Q: What does DFT (PBEsol) give for SnSi4Ge5 (R3m)?
A: The average volume per atom is 22.6 Å³/atom.

Task: estimate the r2SCAN+rVV10 result for paramontroseite vanadium dioxide (+2.4% (010) biaxial strain).
Answer: average volume per atom 10.8 Å³/atom
As measured, unstrained VO2 (Pnma) has a volume of 11.21 Å³/atom (diffraction).

Q: What does DFT (r2SCAN) give for chalcopyrite zinc silicon phosphide (-2% [110] uniaxial strain)?
A: The average volume per atom is 18.7 Å³/atom.

Q: What does PET-OMAD-S+D3(BJ) (machine-learned potential) give for Mg3AlGaSe6 (R3m) (+1.5% uniaxial strain along [1-100])?
A: The average volume per atom is 23.4 Å³/atom.

Q: What does DFT (r2SCAN) give for Cu3Se2 (R32)?
A: The average volume per atom is 16.8 Å³/atom.
As measured, Cu3Se2 (P-421m) has a volume of 17.56 Å³/atom (diffraction).

Q: What does DFT (r2SCAN) give for CuGaSn2O6 (R3)?
A: The average volume per atom is 11.3 Å³/atom.

Task: estimate the hybrid DFT (HSE06) result for Rh2Ni3 (Immm) (-1.5% biaxial strain in the (100) plane).
Answer: average volume per atom 12.4 Å³/atom

Task: estimate the SevenNet-0 (machine-learned potential) result for Mg3HgO4 (P4/nmm).
Answer: average volume per atom 11.4 Å³/atom

Task: estimate the BEEF-vdW result for LaSn2Ge2 (P-3m1).
Answer: average volume per atom 27.9 Å³/atom

Q: What does optB88-vdW give for IrAgCuGa (F-43m)?
A: The average volume per atom is 14.8 Å³/atom.

Q: What does DFT (PBEsol) give for Sc2Se (P4/nmm)?
A: The average volume per atom is 21.4 Å³/atom.

Task: estimate the sX-LDA result for CsO4Br (I4_1/amd).
Answer: average volume per atom 18.2 Å³/atom
As measured, it has a volume of 20.42 Å³/atom (diffraction).